First-principles data

* K2LaYO4 (P2/m, no. 10): PBEsol directionally averaged hole effective mass (harmonic mean) 1.149 m₀, Hill shear modulus 44.45 GPa, isotropic Young's modulus in the Voigt–Reuss–Hill (VRH) scheme 112.2 GPa, νH 0.262, polycrystalline P-wave velocity 5.516 km/s
* ZnBi2TiO6 (R3, no. 146): evGW@r2SCAN theoretical minimum direct energy gap 4.723 eV
* Na2NiO2 (R-3m): SevenNet-0 (machine-learned potential) lowest ω_opt(Γ) (< 0 if imaginary) 110.0 cm^-1
* Ni2GeSb (P-6m2, no. 187): HSE06 C33 175.5 GPa, C44 89.32 GPa, νH 0.319, polycrystalline P-wave velocity 5.032 km/s, transverse wave speed cT in a polycrystalline solid 2.592 km/s, θD^el 347.8 K
* ZrTiW (Imma): vdW-DF3-opt2 mean density of states in a window of roughly ±0.2 eV centred on EF 1.377 states/eV per atom
* V3GaO8 (Cm, no. 8), -3.6% [010] uniaxial strain: PBEsol largest local magnetic moment (spin contribution) 0.854 μB, E(ε) − E(0) 9.988 meV atom⁻¹, uniaxial stress (tension positive) -6.363 GPa
* In2Al2N3P (Cm, no. 8): LDA (remark: doubtful: it includes the strain energy of another functional's geometry) formation enthalpy -0.62 eV per atom
* LuHfTaO6 (P42nm, no. 102): PBEsol C13 139.7 GPa, C33 442.4 GPa, C44 85.50 GPa, νH 0.304
* CrNi2 (Immm, no. 71), lattice parameters set to MoNi2 values: r2SCAN+rVV10 mean density of states in a window of roughly ±0.2 eV centred on EF 0.989 states/eV per atom, average Fermi velocity 2.683 10⁵ m/s
* Ta3CuZn2 (P4/mmm): WC mean density of states in a window of roughly ±0.2 eV centred on EF 0.559 states/eV per atom
* Rb2KRhF6 (Fm-3m, no. 225): r2SCAN cell volume per atom 17.6 A^3/atom [lab value: volume 17.48 Å³/atom (diffraction)]
* Y2In2GaN5 (R-3m, no. 166), (10-10) in-plane biaxial strain of -2.25%: PBEsol cell volume per atom 12.3 A^3/atom